Calculated properties

Formula & Symmetry & Case & Functional & Result & observed \\
\hline
calcium carbide-III & - & - & r²SCAN+rVV10 & V/N 16 Å^3/atom & CaC2 (P-1): volume 16.32 Å³/atom (diffraction) \\
Na$_{15}$Sn$_4$ & #220 & - & r2SCAN & V/N 29 Å^3/atom & volume 29.85 Å³/atom (diffraction) \\
La2MgHfO6 & P21/c & - & HSE06 & calculated smallest direct gap 6.19 eV; ρ$_{calc}$ 7.29 g/cc; decomposition energy (negative if stable) 14 meV atom⁻¹ & - \\
TlScZrSe$_5$ & #63 & - & r²SCAN+rVV10 & calculated band gap 0.9 eV & - \\
MnCo$_5$Ga$_2$ & #139 & (114) slab & r2SCAN & workfunction 4.8 eV & - \\
Mn3Fe & Pmmm & - & a learned potential & lowest energy to swap two atoms with a machine-learned force field (MLFF-optimized cells, not reoptimized by DFT) 0.04 eV; ΔE of the lowest-energy other atomic arrangement vs. the reference crystal by machine-learning force field (minimal cells, or any cell if clearly more stable than the reference, MLFF-relaxed and not DFT-relaxed) -8 meV atom⁻¹ & - \\
CaSnAs2 & I-42d & - & HSEsol & V/N 29 Å^3/atom & - \\
Nd$_4$O$_4$Se$_3$ & #38 & - & r²SCAN+rVV10 & ρ$_{calc}$ 6.69 g/cc; decomposition energy (negative if stable) -22 meV atom⁻¹ & density 6.76 g/cm³ (directly measured density) \\